In experiments on TaS2 (2H, P63/mmc), the highest zone-centre phonon is 400 cm⁻¹ (Raman spectroscopy). At the optB88-vdW level, 3R-TaS2 (remark: without LO-TO splitting) shows a top optical phonon of 398 cm-1.